DFT results

## ferroelectric LN in R3c, No. 161, biaxial ε∥ = +2%, (0001) plane
LC-ωPBE results
theoretical smallest direct gap: 10.52 eV
experiment: unstrained LiNbO3 (R3c): smallest direct gap = 4.12 eV (optical absorption)

## RhAlLi2O4 in P2/m, No. 10
WC results
theoretical smallest direct gap: 1.526 eV

## HfSr2S4 in Pbam, No. 55
HSE06 results
theoretical smallest direct gap: 2.434 eV

## Sn3Ti2S7Se3 in P3m1, No. 156
revPBE0 results
theoretical smallest direct gap: 1.655 eV

## Bi2Se2Te in Immm
LDA results
remark: doubtful: the gap is so narrow that the bands may be crossed or inverted
theoretical smallest direct gap: 0.074 eV
experiment: Bi2Se2Te (alloy, R-3m): band gap = 0.25 eV (ARPES at 10-80 K)

## B5N4P in I-4
HSE06 results
theoretical smallest direct gap: 4.906 eV
hole mass (harmonic mean over directions): 0.537 m_e

## Zn2Rb2PAs in P-6m2, No. 187, lattice parameters set to K2Zn2PAs values
vdW-DF3-opt1 results
theoretical smallest direct gap: 0.721 eV

## Au2HgCl3I in P1
r2SCAN+D3(BJ) results
theoretical smallest direct gap: 1.763 eV

## Cd3ZnSeTe3 in Pmm2
HSE06 results
theoretical smallest direct gap: 1.530 eV

## Mg2Cd2STe2Se in Amm2, No. 38
vdW-DF-cx results
theoretical smallest direct gap: 1.244 eV

## Al3In2As4P in R3m, No. 160
HSE06 results
theoretical smallest direct gap: 1.620 eV

## AlKSbH in R3m, No. 160, biaxial ε∥ = +1%, (0001) plane
r2SCAN+SOC results
theoretical smallest direct gap: 2.111 eV

## Ag3AsS2Te2 in C2, No. 5
HSE06 results
theoretical smallest direct gap: 1.009 eV

## Al5As2P3 in R3m, -0.75% biaxial strain in the (0001) plane
r2SCAN results
theoretical smallest direct gap: 2.633 eV

## PbMgCs2Se4 in I-42m, No. 121, lattice parameters set to Cs2MgPbTe4 values
r2SCAN+rVV10 results
theoretical smallest direct gap: 1.329 eV

## NaRb4H5 in R-3m, No. 166
GW (G0W0@r2SCAN) results
theoretical smallest direct gap: 5.359 eV

## strontium zirconium oxide in R3c, No. 161
r2SCANh results
theoretical smallest direct gap: 5.220 eV

## Cs2SiCl6 in Fm-3m, No. 225
evGW@r2SCAN results
theoretical smallest direct gap: 7.278 eV

## BeRb2Cs2AsP in R3m, No. 160, (0001) biaxial strain, ε∥ = +2.25%, ε⊥ = 0
DD-r2SCANH results
theoretical smallest direct gap: 2.199 eV

## RbO2Cl in Cmcm, No. 63, +3.6% [001]/[100] shear strain
PBE0 results
theoretical smallest direct gap: 5.529 eV

## CdZn2S2Se in I-4m2, at 2 GPa
r2SCAN+D3(BJ) results
theoretical smallest direct gap: 1.909 eV

## Cd3Zn2S5 in I-4m2
HSE03+SOC results
theoretical smallest direct gap: 2.210 eV

## AlSiP in R3m, No. 160
r2SCAN results
theoretical smallest direct gap: 2.264 eV

## Ga2In2P2SbAs in P2, No. 3
HSE06 results
theoretical smallest direct gap: 0.599 eV

## SnMgCuAgTe4 in I-4, No. 82, uniaxially strained by +1% along [001]
B3PW91 results
theoretical smallest direct gap: 1.106 eV

## SnZrBa2O6 in Fm-3m, No. 225, 3 GPa
r2SCAN results
theoretical smallest direct gap: 5.058 eV
experiment: BaZr0.5Sn0.5O3 (alloy, Pm-3m) at ambient pressure: band gap = 4.2 eV (UV-vis diffuse reflectance at room temperature)

## SnSrSSe in P4/mmm, No. 123
LDA results
remark: doubtful: the gap is so narrow that the bands may be crossed or inverted
theoretical smallest direct gap: 0.082 eV

## wurtzite zinc(II) sulfide, under uniaxial strain of -4.5% in the [1-100] direction, other dimensions fixed
PBEsol results
theoretical smallest direct gap: 2.166 eV
experiment: unstrained ZnS (2H, P63mc): band gap = 3.91 eV (2 K, gap at Gamma)

## SnCd4Se5 in Imm2, No. 44
DD-r2SCANH results
theoretical smallest direct gap: 2.135 eV

## Na6Al2As3P in Cm
r2SCAN results
theoretical smallest direct gap: 1.761 eV

## RbTaSe2 in P-6m2
optB88-vdW results
theoretical smallest direct gap: 1.037 eV

## MgRbN3O6 in R3, No. 146
PBE0 results
theoretical smallest direct gap: 5.441 eV